When orthorhombic In2WO6 [P2_12_12_1, no. 19] is calculated with HSE06, the calculated band gap is 4.21 eV.
We ran HSE06 on monoclinic Zn2P2Se6 [C2/m, no. 12] and found that its calculated band gap is 2.11 eV.
We ran r2SCANh on orthorhombic TlAg31S16 [Imm2, no. 44] and found that its calculated band gap is 1.44 eV.
In the lab, WO3 (monoclinic, P21/c) shows a band gap of 2.61 eV (powder, UV-vis diffuse reflectance). We ran HSE06 on WO3 [Pmn21] and found that its calculated band gap is 3.41 eV.
When tetragonal Ca4Bi2O [I-42d, no. 122] is calculated with HSE06, the calculated band gap is 0.99 eV.
We ran HSE06 on trigonal Mg7W3Mo3(OH)2N12 [P3m1, no. 156] and found that its calculated band gap is 0.88 eV.
When La4Ga3IrO12 [P21/c] is calculated with HSE06, the calculated band gap is 4.08 eV.
When orthorhombic Sc2MoN4 [Pnma, no. 62] is calculated with r2SCAN, the calculated band gap is 2.07 eV.
We ran r2SCANh on monoclinic ordered Na0.5Li0.5ScHf2S6 [C2/m, no. 12] and found that its calculated band gap is 2.29 eV.
We ran HSE06 on tetragonal KScOF2 [P4/mmm, no. 123] and found that its calculated band gap is 5.61 eV.
In experiments on Mg2SiO4 (forsterite, Pnma), the band gap is 8.7 eV (300 K, normal-incidence specular reflectance). When Mg2SiO4 [Imma] is calculated with HSE06, the calculated band gap is 6.60 eV.
When CdS2 in the pyrite structure is calculated with HSEsol, the calculated band gap is 2.12 eV.
We ran HSE06 on orthorhombic LuCuSe2 [Pnma, no. 62] and found that its calculated band gap is 2.24 eV.
As measured, BaZrN2 (P4/nmm) has a band gap of 1.97 eV (polycrystal, optical absorption edge). When tetragonal BaZrN2 [P4/nmm, no. 129] is calculated with r2SCAN+rVV10, the calculated band gap is 1.43 eV.
When Ba3InIrO3 [P4/nmm] is calculated with r2SCAN, the calculated band gap is 0.00 eV.
We ran HSE06 on trigonal Li3Ag15IBr17 [P31m, no. 157] and found that its calculated band gap is 1.78 eV.
When monoclinic NdY3S6 [P2_1/m, no. 11] is calculated with HSE06 (remark: 4f levels left out), the calculated band gap is 1.40 eV.
When tetragonal YTiGe [P4/nmm, no. 129] is calculated with HSE06, the calculated band gap is 0.00 eV.
We ran HSE06 on ZrTi7O16 [C2/m] and found that its calculated band gap is 3.69 eV.
When PdAl4F15 [P-1] is calculated with HSE06, the calculated band gap is 2.77 eV.
We ran LDA on rhombohedral In2Ti4N3 [R-3m, no. 166] and found that its calculated band gap is 0.00 eV.
Experiment gives CuTaO3 (R-3c) a band gap of 2.23 eV (powder, diffuse reflectance). When CuTaO3 [C2/m] is calculated with HSE06, the calculated band gap is 2.98 eV.
When Zn4Ti3Ge3O16 [P1] is calculated with r2SCAN, the calculated band gap is 2.29 eV.
When tetragonal NdOBr [P4/nmm, no. 129] is calculated with r2SCAN+rVV10 (remark: 4f levels left out), the calculated band gap is 4.90 eV.
When KBaScWO6 [F-43m] is calculated with PBEsol, the calculated band gap is 2.30 eV.
In experiments on MgO (Fm-3m), the band gap is 7.6 eV. When MgO is calculated with DD-r2SCANH, the calculated band gap is 8.65 eV.
We ran HSE06 on triclinic CsTh2I5 [P-1, no. 2] and found that its calculated band gap is 0.65 eV.
When EuAg7ZnIn7Te12Se4 [P1] is calculated with r2SCANh, the calculated band gap is 0.79 eV.
We ran r2SCAN on monoclinic La2Ta2O7Br2 [C2/m, no. 12] and found that its calculated band gap is 2.70 eV.
When cubic Sr8Al12AsO24I [P-43m, no. 215] is calculated with HSE06, the calculated band gap is 2.20 eV.
We ran an optimally tuned hybrid with spin-orbit coupling on monoclinic PtGe3O8 [C2/c, no. 15] and found that its calculated band gap is 4.18 eV.
When rhombohedral TiTaN3 [R3c, no. 161] is calculated with HSE06 with spin-orbit coupling, the calculated band gap is 2.11 eV.